- Ge2ZrHfO6 (Pmm2): GGA-PBEsol calculated direct gap Eg,dir 1.866 eV
- Tl4PbTe3 (I4/mcm): r2SCAN meta-GGA calculated direct gap Eg,dir 0.459 eV; vs experiment: band gap = 0.19 eV (tetragonal, single crystal, ellipsometry / UV-vis diffuse reflectance)
- tetragonal YOCl (P4/nmm): AM05 calculated direct gap Eg,dir 5.064 eV
- Cs₂PbSnI₆ (#26), +1.5% isotropic strain within the (001) plane: MS2 calculated direct gap Eg,dir 2.330 eV; vs experiment: Cs2PbSnI6 (alloy, Pnma): band gap = 1.35 eV (film, optical absorption onset)
- KPbCl₃ (#221): PBE0@PBE calculated direct gap Eg,dir 3.461 eV
- Li₂GeO₃ (#36), (010) plane strained biaxially by +1%, remaining dimensions unchanged: HSE06@PBE calculated direct gap Eg,dir 5.375 eV; vs experiment: unstrained Li2GeO3 (Cmc21): optical gap = 6.0 eV
- CaF2 (Fm-3m), +3% uniaxial strain along [001]: GGA-PBE calculated direct gap Eg,dir 7.449 eV; vs experiment: unstrained CaF2 (Fm-3m): smallest direct gap = 12.1 eV (far-UV reflectance)
- MoSeTe (#6), +1.6% isotropic strain within the (001) plane: rev-vdW-DF2 calculated direct gap Eg,dir 0.770 eV
- HfTiO4 (Pmmm): PBE0 calculated direct gap Eg,dir 4.196 eV
- β-TaNO (P21/c), -3.6% uniaxial strain along [001], other dimensions held: PBE0@PBE calculated direct gap Eg,dir 3.958 eV; vs experiment: unstrained TaNO (P21/c): smallest direct gap = 2.67 eV (powder, optical)
- Na2O (Pn-3m), on the lattice of Ag2O: GGA-PBE calculated direct gap Eg,dir 0.852 eV
- Al₃P₂As (#156), ε_[0001] = -1.5%, uniaxial: GW (G₀W₀@PBE) calculated direct gap Eg,dir 3.086 eV
- Y₃In₅N₈ (#35): DFT-LDA calculated direct gap Eg,dir 1.187 eV
- ordered Hf₀.₅Ti₀.₅S₂ (#164), +2.4% strain along the [0001] axis, no transverse cell relaxation: GW (G₀W₀@PBE) calculated direct gap Eg,dir 1.551 eV
- ZrSSe (#156): GW (G₀W₀@PBE) calculated direct gap Eg,dir 2.026 eV
- Sr₂ZrSnO₆ (#87): PBE0@PBE calculated direct gap Eg,dir 6.444 eV
- cubic Co₃O₄, +1.6% isotropic strain within the (111) plane: PW91 calculated direct gap Eg,dir 0.242 eV
- H2O (C2221): DFT-LDA calculated direct gap Eg,dir 5.488 eV; vs experiment: H2O (ice, P63/mmc): optical gap = 7.4 eV (ultraviolet absorption edge)
- Ca₂PbHf₃O₉ (#123): HSE06@PBE calculated direct gap Eg,dir 4.333 eV
- Au2S3 (Fdd2): PBE0@PBE (remark: doubtful: the step to a band edge, which was taken from another method's bands, may not hold here) calculated direct gap Eg,dir 1.463 eV
- corundum-type In2O3 (R-3c): r²SCAN+rVV10 calculated direct gap Eg,dir 1.814 eV; vs experiment: In2O3 (cubic bixbyite, Ia-3): band gap = 2.7 eV (single crystal, photoemission)
- wurtzite CdS: GW (G₀W₀@PBE) calculated direct gap Eg,dir 2.247 eV; vs experiment: band gap = 2.42 eV (hexagonal)
- GeSi₂N₄ (#6), -1% isotropic strain within the (100) plane: HSE06@PBE calculated direct gap Eg,dir 5.454 eV
- Tl₅RbCl₅Br (#47): GLLB-SC calculated direct gap Eg,dir 4.734 eV